{"formula": "Ir6LiAl5", "sg": "Cmmm", "case": "uniaxial strain ∥ [001]: +1.5%", "xc": "LDA", "calculated bandgap [eV]": 0.00}
{"formula": "MnWP2", "sg": "P63/mmc", "xc": "r2SCAN-L", "calculated bandgap [eV]": 0.00}
{"formula": "Rb2CaMgSb2", "sg": "P-4m2", "case": "-0.5% uniaxial strain along [001]", "xc": "vdW-DF3-opt2", "calculated bandgap [eV]": 1.08}
{"formula": "Zr3Pd4In2", "sg": "P-3m1", "xc": "HSE06", "calculated bandgap [eV]": 0.00}
{"formula": "Ta3Pd2", "sg": "I4/mmm", "xc": "HSE06", "calculated bandgap [eV]": 0.00}
{"formula": "LiRhSi2", "sg": "P21/m", "case": "lattice fixed to that of MgRhSi2", "xc": "HSE06", "calculated bandgap [eV]": 0.00}
{"formula": "CaPt3Si2", "sg": "P6/mmm", "case": "lattice fixed to that of CaNi3Si2", "xc": "HSE06", "calculated bandgap [eV]": 0.00}
{"formula": "CoCl3", "sg": "R-3", "xc": "SOGGA", "calculated bandgap [eV]": 0.92}
{"formula": "Ag2AlGaO4", "sg": "P2/m", "xc": "revM11", "calculated bandgap [eV]": 8.33}
{"formula": "Pd15AgSn4", "sg": "P4/mmm", "xc": "HSE06", "calculated bandgap [eV]": 0.00}
{"formula": "KAg2SbCl6", "sg": "R3", "xc": "PBEsol", "calculated bandgap [eV]": 2.85}
{"formula": "Sr2ZnO2Cl2", "sg": "C2/m", "expt.": "Sr2ZnO2Cl2 (I4/mmm): band gap 3.66 eV (powder, 295 K, diffuse reflectance)", "xc": "DD-RSH-CAM", "calculated bandgap [eV]": 6.94}